Computed values

Compound & Space group & Method & V/N [A^3/atom] & lab value \\
\hline
Mg$_2$CdS$_2$Te & Cmc2$_1$ & DFT (r2SCAN) & 26 & - \\
hcp Fe & - & DFT (r2SCAN) & 10 & Fe (Im-3m): volume 11.78 Å³/atom (diffraction) \\